{"formula": "Mg3CdSe2Te2", "sg": "No. 160", "xc": "r²SCAN+SOC", "enthalpy of formation [eV/atom]": -1.07}
{"formula": "SrZrO3", "sg": "No. 167", "xc": "r²SCAN-L", "computed band-gap energy [eV]": 3.87}
{"formula": "K2SrGeCl6", "sg": "No. 146", "xc": "r²SCAN", "remark": "doubtful", "hole effective mass m_h* harmonically averaged over directions [m_0]": 1.434}
{"formula": "Bi2SeO6", "sg": "Ccce", "xc": "PBEsol", "electron band mass [m_0]": 0.47}
{"formula": "LaCoGe3", "sg": "No. 107", "xc": "HSE06", "computed band-gap energy [eV]": 0.00, "expt.": "band gap 0 eV (a metal, no gap)"}
{"formula": "LaYO2Te", "sg": "I4mm", "xc": "PET-OMat-S (machine-learned potential)", "lowest optical phonon frequency at Γ (imaginary shown as negative) [cm^-1]": 62.03}
{"formula": "LiAgGa2S4", "sg": "No. 121", "case": "-1.2% biaxial strain in the (001) plane", "xc": "TASK", "computed band-gap energy [eV]": 2.80}
{"formula": "ScCu3Al2O6", "sg": "No. 164", "xc": "AK13", "electron band mass [m_0]": 0.76}
{"formula": "ZnTa2O6", "sg": "P42/mnm", "case": "+3% uniaxial strain along [001]", "xc": "r²SCAN", "volume per atom [A^3/atom]": 11.6, "expt.": "unstrained ZnTa2O6 (Pbcn): volume 11.32 Å³/atom (diffraction)"}
{"formula": "Hf2V3Pt", "sg": "R-3m", "xc": "MACE-MPA-0 (machine-learned potential)", "Hill shear modulus [GPa]": 52.01, "Young's modulus (Voigt–Reuss–Hill average) [GPa]": 141.7, "stiffness matrix element C11 [GPa]": 226.6, "stiffness matrix element C12 [GPa]": 137.1, "stiffness matrix element C13 [GPa]": 138.2, "stiffness matrix element C33 [GPa]": 263.4}
{"formula": "K6B2SbAsP2", "sg": "No. 1", "xc": "SevenNet-l3i5 (machine-learned potential)", "volume per atom [A^3/atom]": 32.5}
{"formula": "Ti2CN", "sg": "Pnnm", "xc": "r²SCAN", "electron-phonon interaction constant lambda": 0.931, "electron mean free path at room temperature [nm]": 2.759}